With PET-OMat-S (machine-learned potential), we obtain for an ultrathin sheet of Sb2SeTe2 (biaxial in-plane strain ε = -3%) (remark: without LO-TO splitting) a highest Γ-point phonon frequency of 189 cm⁻¹.
With DFT (PBE), we obtain for rhombohedral Li2OsFeN6 (lithium osmium iron nitride) (R-3, rhombohedral) (at a pressure of 8 GPa) a net magnetic moment μ of 0.02 Bohr magnetons per atom.
With DFT (PBEsol), we obtain for rhombohedral manganese orthotellurate (R-3, rhombohedral) (uniaxial strain ε = +1% along [11-20]) a highest spin magnetic moment among all atomic sites of 4.432 μ_B, a strain-induced change in total energy of 0.404 meV/atom and a σ_uniaxial (tensile > 0) of 1.178 GPa.
Calculations on KCdSb (P4/nmm) (+1% biaxial strain in the (001) plane) with WC yield a strain-induced change in total energy of 1.060 meV/atom and an average in-plane stress (σxx + σyy)/2 (tensile > 0) of 0.564 GPa.
Calculations on tetragonal cadmium fluoride (P42/mnm, tetragonal) (under biaxial strain of -2.4% in the (001) plane) with DFT (PBEsol) yield a strain-induced change in total energy of 5.761 meV/atom and an average in-plane stress (σxx + σyy)/2 (tensile > 0) of -2.211 GPa.
Calculations on BaMnIrAs2 (I-4m2) with SevenNet-0 (machine-learned potential) yield a c44 of 17.24 GPa.
Calculations on Sn3GeS8 (P2/m) with HSE06 hybrid DFT yield a computed VBM–CBM gap of 1.75 eV.
With EAM (force field), we obtain for B11 ZrAg (P4/nmm) (remark: doubtful: it relaxed to a cell whose proportions differ from the given one's by over 8%) a cell volume per atom of 20.4 Å3/atom. As measured, ZrAg (P4/nmm) has a volume of 19.85 Å³/atom (diffraction).
With bond-order (force field), we obtain for orthorhombic Cd2ZnTe3 (cadmium zinc telluride) (Imm2, orthorhombic) (under biaxial strain of -1% in the (010) plane) a strain-induced change in total energy of 1.552 meV/atom and an average in-plane stress (σxx + σyy)/2 (tensile > 0) of -0.788 GPa.
With r2SCAN meta-GGA, we obtain for orthorhombic manganese silicon nitride (Pna21, orthorhombic) (under biaxial strain of +1% in the (010) plane) a me* of 2.75 m0.
With MACE-MPA-0 (machine-learned potential), we obtain for Ga2PAs (R3m) (on the lattice of In2PAs) (remark: without LO-TO splitting) a highest Γ-point phonon frequency of 255 cm⁻¹.
Calculations on ThTiB4 (Cmmm) with r2SCAN meta-GGA yield a formation energy from the elements of -0.73 eV/atom.